First-principles data

| compound | symmetry | system | method | result | lab value |
|---|---|---|---|---|---|
| Na6BiSbO8 | P2 | - | PBE0@PBE | calculated minimum direct energy gap 3.631 eV | - |
| 2H-TaS2 | - | - | PBE+D3(BJ) | V/N 18.4 Å^3/atom | volume 19.18 Å³/atom (diffraction) |
| Hf3SnS8 | No. 115 | - | PBE | a-axis length 4.375 Å; lattice parameter c 13.25 Å; mass density 5.963 g/cm^3; mean NN distance 2.519 Å | - |
| CrSi2 | P6422 | - | PW91 | second-order elastic constant C33 389.6 GPa; second-order elastic constant C44 143.8 GPa; Poisson's ratio νH in the Hill approximation 0.182; isotropic aggregate VP 8.768 km s⁻¹; polycrystalline shear wave velocity 5.465 km s⁻¹; elastic-constant Debye temperature TD 782.7 K | C33 385.2 GPa (single crystal), C44 149.1 GPa (single crystal), Poisson's ratio 0.18, Debye temperature 793 K (single crystal, from elastic constants, from the single-crystal elastic constants of Nakamura) |
| Se | No. 152 | -1.5% biaxial strain in the (0001) plane | PBE+D3 | energy relative to the unstrained structure 1.654 meV/atom; ⟨σ∥⟩ (tension positive) -0.420 GPa | - |
| epsilon-InSe | P-6m2 | - | PBE0 | calculated minimum direct energy gap 1.641 eV | band gap 1.31 eV (4 K, near-band-edge photoluminescence peak) |
| Rb4Cd2CS2 | No. 123 | - | AM05 | DOS within ~0.2 eV of EF 0.674 states/eV per atom | - |
| Mg3SSeTe | No. 44 | - | PBE | V/N 28.4 Å^3/atom | - |
| ordered Ga0.75Al0.25P | No. 115 | - | PBEsol+D3 | formation energy from the elements -0.44 eV atom⁻¹ | - |
| Ti4Cr2CN | No. 164 | - | PBEsol | formation energy from the elements -0.54 eV atom⁻¹ | - |
| Sb2Se3 | No. 62 | +1.5% uniaxial strain along [010] | PBE+D3(BJ) | V/N 26.5 Å^3/atom | unstrained Sb2Se3 (Pnma): volume 27.09 Å³/atom (diffraction) |
| Bi-IV | Cmce | -1% biaxial strain in the (001) plane | PBE | a-axis length 11.45 Å; cell length b 6.734 Å; lattice parameter c 6.690 Å; mass density 10.76 g/cm^3; mean NN distance 3.321 Å; d_min(Bi–first shell) 3.284 Å | Bi (Cmce): a = 4.53, c = 4.87 Å (film, 1 layer, 295 K, STM, on the paper's own axes); unstrained Bi (R-3m): density 9.7 g/cm³ (solid at the melting point) |
| β-quartz GeO2 | - | at 4 GPa | PBE | electron effective mass m* 0.41 m₀ | - |
| 1T-HfS2 | No. 164 | - | GW (G0W0@PBE) | calculated VBM–CBM gap 1.84 eV | band gap 1.96 eV (indirect) |
| HgGeBi2 | No. 156 | - | PET-MAD-S 1.6 (machine-learned potential) | B0 39 GPa | - |
| InGa2Al3As6 | No. 8 | - | PBEsol | a-axis length 7.030 Å; cell length b 12.17 Å; lattice parameter c 7.039 Å; mass density 4.592 g/cm^3; mean NN distance 2.465 Å; lattice angle β of the conventional cell 109.5 ° | - |